* SrAgAs (space group P6_3/mmc, No. 194): DFT-LDA (remark: without LO-TO splitting) highest phonon wavenumber at q = 0 (without LO–TO splitting) 192 1/cm
* Cd2SnGeAs4 (space group I-4, No. 82): r²SCAN (remark: without LO-TO splitting) highest phonon wavenumber at q = 0 (without LO–TO splitting) 252 1/cm
* CsKAgSb (space group P2_1/m, No. 11), (001) plane strained biaxially by -3.6%: r²SCAN (remark: without LO-TO splitting) highest phonon wavenumber at q = 0 (without LO–TO splitting) 194 1/cm
* CdZn4S3Te2 (space group R3m, No. 160): MACE-MPA-0 (machine-learned potential) (remark: without LO-TO splitting) highest phonon wavenumber at q = 0 (without LO–TO splitting) 286 1/cm
* BP (boron phosphide) (space group P-6m2, No. 187), uniaxially strained by -2% along [1-100]: r2SCAN+rVV10 (remark: without LO-TO splitting) highest phonon wavenumber at q = 0 (without LO–TO splitting) 1020 1/cm; vs experimental value: unstrained BP (zinc blende, F-43m): highest zone-centre phonon = 794 cm⁻¹ (300 K, Raman scattering)
* KAgSbCl6 (space group C2, No. 5), using the KAgBiCl6 cell parameters: r²SCAN (remark: without LO-TO splitting) highest phonon wavenumber at q = 0 (without LO–TO splitting) 262 1/cm
* AlBP2 (space group R3m, No. 160), under 2 GPa: r²SCAN (remark: without LO-TO splitting) highest phonon wavenumber at q = 0 (without LO–TO splitting) 722 1/cm
* WIr2Ni (space group P4/mmm): GGA-PBEsol (remark: without LO-TO splitting) highest phonon wavenumber at q = 0 (without LO–TO splitting) 201 1/cm
* Fe3Al (triiron aluminide) (space group Fm-3m, No. 225): GGA-PBEsol (remark: without LO-TO splitting) highest phonon wavenumber at q = 0 (without LO–TO splitting) 369 1/cm
* Ca3AgMg2 (space group P4/mmm, No. 123): MACE-MPA-0 (machine-learned potential) (remark: without LO-TO splitting) highest phonon wavenumber at q = 0 (without LO–TO splitting) 189 1/cm
* diyttrium carbide electride (space group R-3m, No. 166): BEEF-vdW (remark: without LO-TO splitting) highest phonon wavenumber at q = 0 (without LO–TO splitting) 379 1/cm
* TiTa2Mo (space group P4/mmm, No. 123): PET-MAD-S 1.6 (machine-learned potential) (remark: without LO-TO splitting) highest phonon wavenumber at q = 0 (without LO–TO splitting) 232 1/cm
* Cs2LiAlCl6 (space group Fm-3m, No. 225), +2.25% biaxial (111) strain at constant perpendicular cell length: r²SCAN (remark: without LO-TO splitting) highest phonon wavenumber at q = 0 (without LO–TO splitting) 321 1/cm
* CoGe (cobalt monogermanide) (space group Pnma, No. 62), (010) plane strained biaxially by -3%: r²SCAN (remark: without LO-TO splitting) highest phonon wavenumber at q = 0 (without LO–TO splitting) 311 1/cm
* CsCd4As3 (space group P4/mmm, No. 123): r²SCAN (remark: without LO-TO splitting) highest phonon wavenumber at q = 0 (without LO–TO splitting) 184 1/cm
* CdO (space group F-43m), at 3 GPa: GGA-PBEsol (remark: without LO-TO splitting) highest phonon wavenumber at q = 0 (without LO–TO splitting) 356 1/cm; vs experimental value: CdO (rocksalt, Fm-3m) at ambient pressure: highest zone-centre phonon = 262 cm⁻¹ (infrared measurements)
* TiPtAuAg (space group I-4m2, No. 119): r²SCAN (remark: without LO-TO splitting) highest phonon wavenumber at q = 0 (without LO–TO splitting) 210 1/cm
* In2GaAlSb3As (space group P1, No. 1), (001) plane strained biaxially by -2%: r²SCAN (remark: without LO-TO splitting) highest phonon wavenumber at q = 0 (without LO–TO splitting) 338 1/cm
* LiZrPdAl (space group F-43m): vdW-DF-cx (remark: without LO-TO splitting) highest phonon wavenumber at q = 0 (without LO–TO splitting) 420 1/cm
* Al3Ga2Sb2As3 (space group Cm, No. 8), (001) plane strained biaxially by +1%: GGA-PBEsol (remark: without LO-TO splitting) highest phonon wavenumber at q = 0 (without LO–TO splitting) 344 1/cm
* CuGa4AlTe8 (space group P-42m, No. 111): HSEsol (remark: without LO-TO splitting) highest phonon wavenumber at q = 0 (without LO–TO splitting) 327 1/cm
* ScPtPdIn (space group F-43m, No. 216): GGA-PBEsol (remark: without LO-TO splitting) highest phonon wavenumber at q = 0 (without LO–TO splitting) 219 1/cm
* Y2NiGa (space group P4/mmm): MACE-MPA-0 (machine-learned potential) (remark: without LO-TO splitting) highest phonon wavenumber at q = 0 (without LO–TO splitting) 149 1/cm
* CdMgTe2 (space group P4/mmm): r²SCAN (remark: without LO-TO splitting) highest phonon wavenumber at q = 0 (without LO–TO splitting) 141 1/cm
* Ti3AuN2 (space group P6_3/mmc, No. 194): MACE-MPA-0 (machine-learned potential) (remark: without LO-TO splitting) highest phonon wavenumber at q = 0 (without LO–TO splitting) 505 1/cm
* Pt2CdGa2 (space group P-3m1, No. 164): WC (remark: without LO-TO splitting) highest phonon wavenumber at q = 0 (without LO–TO splitting) 226 1/cm
* TiW2CN2 (space group P3m1): PET-OMat-S (machine-learned potential) (remark: without LO-TO splitting) highest phonon wavenumber at q = 0 (without LO–TO splitting) 704 1/cm
* ZrNbVN3 (space group P6_322, No. 182): GGA-PBEsol (remark: without LO-TO splitting) highest phonon wavenumber at q = 0 (without LO–TO splitting) 585 1/cm
* ZnSiO3 (zinc metasilicate) (space group Pm-3m, No. 221): MACE-MPA-0 (machine-learned potential) (remark: without LO-TO splitting) highest phonon wavenumber at q = 0 (without LO–TO splitting) 797 1/cm
* KLi2Sb (space group R-3m, No. 166): MACE-MPA-0+D3(BJ) (machine-learned potential) (remark: without LO-TO splitting) highest phonon wavenumber at q = 0 (without LO–TO splitting) 405 1/cm
* GeSe2 (germanium diselenide) (space group I-42d, No. 122), (110) plane strained biaxially by +1.5%: r²SCAN (remark: without LO-TO splitting) highest phonon wavenumber at q = 0 (without LO–TO splitting) 292 1/cm
* CaCuRuGe2 (space group I-4m2): r²SCAN (remark: without LO-TO splitting) highest phonon wavenumber at q = 0 (without LO–TO splitting) 255 1/cm